PBEsol gives beta-NiZn (Pm-3m) a V/N of 11 Å³/atom. Experimentally, it has a volume of 12.30 Å³/atom (diffraction).

PET-MAD-S 1.6 (machine-learned potential) predicts that Cd4TeSSe2 (P3m1) (biaxially strained by +3% in the (0001) plane) has a V/N of 30 Å³/atom.

PBEsol predicts that KLiTe (P4/nmm) (biaxially strained by +3% in the (001) plane) has a V/N of 30 Å³/atom. Measurements on unstrained KLiTe (P4/nmm) find a volume of 30.12 Å³/atom (diffraction).

PET-OMat-S (machine-learned potential) gives SnGe3 (P3m1) (+0.8% biaxial strain in the (0001) plane) a V/N of 27 Å³/atom.

PBEsol gives Li2TaAsO6 (R3) a V/N of 10 Å³/atom.

MACE-MPA-0+D3(BJ) (machine-learned potential) predicts that HfZrS2Se2 (P-3m1) (+2% uniaxial strain along [1-100]) has a V/N of 24 Å³/atom.

r2SCAN gives HfZrTi2N4 (Pmmm) (biaxially strained by -0.8% in the (010) plane) a V/N of 11 Å³/atom.

EAM (force field) gives PtPd (Fd-3m) a V/N of 15 Å³/atom.

PET-OMat-S+D3(BJ) (machine-learned potential) predicts that S (P3221) has a V/N of 23 Å³/atom. In experiments on S (Fddd), the volume is 25.76 Å³/atom (298 K, diffraction).

PET-OMat-S (machine-learned potential) predicts that FeCo6 (R-3m) (biaxially strained by +1.5% in the (0001) plane) has a V/N of 11 Å³/atom.

PBE predicts that tungsten carbide (Fm-3m) has a V/N of 10 Å³/atom. Experiment gives WC (P-6m2) a volume of 10.38 Å³/atom (diffraction).

PBE predicts that LuAuGe (P63mc) (+0.75% uniaxial strain along [11-20]) has a V/N of 21 Å³/atom. Experimentally, unstrained LuAuGe (P63mc) has a volume of 19.68 Å³/atom (diffraction).

GFN1-xTB (tight binding) predicts that titanium carbide (P3m1) has a V/N of 11 Å³/atom. Measurements on TiC (Fm-3m) find a volume of 10.13 Å³/atom (diffraction).

PBEsol predicts that HfCrC (Pnma) has a V/N of 13 Å³/atom.

PET-MAD-S 1.6 (machine-learned potential) gives Cu2GePSb (P4mm) a V/N of 19 Å³/atom.

PET-OMat-S (machine-learned potential) predicts that tin carbide (P63mc) has a V/N of 16 Å³/atom.

PBE predicts that defect chalcopyrite CdGa2Te4 (I-4) (+0.75% uniaxial strain along [001]) has a V/N of 34 Å³/atom. Measurements on unstrained CdGa2Te4 (I-4) find a volume of 31.32 Å³/atom (diffraction).

MACE-MPA-0 (machine-learned potential) predicts that B20 nickel monosilicide has a V/N of 11 Å³/atom. In experiments on NiSi (Pnma), the volume is 12.15 Å³/atom (diffraction).

SevenNet-l3i5 (machine-learned potential) gives Zn3SiO5 (R3m) a V/N of 12 Å³/atom.

PBE+D3(BJ) predicts that Pt3Ni2Ge2Si3 (Cmmm) (at 4 GPa) has a V/N of 14 Å³/atom.

PET-OMat-S (machine-learned potential) gives GeSiP2 (Cm) (biaxially strained by +1.5% in the (010) plane) a V/N of 17 Å³/atom.

PET-MAD-S 1.6 (machine-learned potential) gives Zr4CAs4 (I4/mmm) a V/N of 26 Å³/atom.

r2SCAN predicts that simple cubic antimony (remark: doubtful: the k-mesh, or the interpolation on it, may be too coarse) has a V/N of 30 Å³/atom. In the lab, it shows a volume of 31.55 Å³/atom (diffraction).

vdW-DF-cx gives trigonal tellurium (P3121) a V/N of 32 Å³/atom. In experiments on Te (P3121), the volume is 34.00 Å³/atom (diffraction).

PET-OMAD-S (machine-learned potential) gives In5Bi3 (I4/mcm) (uniaxial [110] strain of -2%) a V/N of 28 Å³/atom.

revPBE predicts that β-lithium aluminide (Fd-3m) (biaxially strained by +0.75% in the (001) plane) has a V/N of 16 Å³/atom.

RPBE gives beta-strontium disilicide (I41/amd) (biaxially strained by -3% in the (110) plane) a V/N of 23 Å³/atom. Experimentally, unstrained SrSi2 (I41/amd) has a volume of 22.63 Å³/atom (diffraction).

LDA predicts that AlB2-type YB2 (P6/mmm) (-3% uniaxial strain along [11-20]) has a V/N of 11 Å³/atom. As measured, unstrained YB2 (P6/mmm) has a volume of 11.98 Å³/atom (diffraction).

rigid-ion Morse (force field) gives SiGeO4 (I41md) (uniaxial [001] strain of +1%) a V/N of 9 Å³/atom.

GFN1-xTB (tight binding) gives Si2CGe (Cm) a V/N of 16 Å³/atom.

PBE+U predicts that CdMnSe2 (Pm) has a V/N of 28 Å³/atom.

revPBE gives Cu3Au-type PtCu3 a V/N of 13 Å³/atom.